First-principles data

With SevenNet-0 (machine-learned potential), we obtain for PtRu₃Sc₂ (R-3m) a shear modulus (Hill average) of 32.08 GPa, a Young's modulus (Hill average) of 90.99 GPa, an elastic constant C11 of 231.1 GPa, an elastic constant C12 of 164.1 GPa, an elastic constant C13 of 149.7 GPa and an elastic constant C33 of 283.3 GPa. Calculations on ordered Mg₀.₅Cd₀.₅O (R-3m) ((0001) in-plane biaxial strain of -1%) with r²SCAN yield a lattice constant a of 3.109 Å, a lattice constant c of 15.86 Å, a density of 6.332 g/cm³, a mean distance to the nearest neighbour of 2.181 Å, a shortest distance from O to its first shell of neighbours of 2.128 Å and a longest distance from O to its first shell of neighbours of 2.339 Å. With GGA-PBEsol, we obtain for ordered Cs₀.₅Rb₀.₅Br (P4/mmm) a lowest optical phonon at the zone centre (negative if imaginary) of 42.90 cm⁻¹. Calculations on GeSi₅ (Imm2) (uniaxially strained by +3% along [001], zero transverse strain) with HSE yield a calculated smallest direct gap of 1.767 eV. Calculations on Bi₂BaO₆ (P-31m) with PBEsol+D3(BJ) yield an electron effective mass of 0.41 electron masses. With LDA, we obtain for PbSiGe4 (Cc) (remark: doubtful: it includes the strain energy of another functional's geometry) a formation energy of 0.12 eV per atom. As measured, unstrained CaO (Fm-3m) has a volume of 13.92 Å³/atom (300 K, diffraction). With PET-OMat-S+D3(BJ) (machine-learned potential), we obtain for calcium oxide (+1.5% uniaxial strain parallel to [110]) a volume of 13.9 Å³ per atom. Calculations on La2W4SiGe3C2 (I4mm) (-0.8% uniaxial strain along [110]) with PET-MAD-S 1.6 (machine-learned potential) yield a lowest optical phonon at the zone centre (negative if imaginary) of 90.37 cm⁻¹. Calculations on Sn₂ZrS₆ (R-3) with HSE06+D3(BJ) yield a lowest optical phonon at the zone centre (negative if imaginary) of 10.96 cm⁻¹. With r²SCAN, we obtain for ordered In₀.₅Al₀.₅As₀.₅P₀.₅ (Pmmn) (remark: doubtful: it includes the strain energy of another functional's geometry) a formation energy of -0.21 eV per atom. Calculations on Zn3SSeTe (Cm) with HSE yield a calculated band gap of 2.12 eV. Calculations on ZnAuZr₂ (P4/mmm) with AM05 yield a density of states within about 0.2 eV of the Fermi level of 0.982 states/eV per atom and a mean Fermi velocity of 3.685 10⁵ m/s.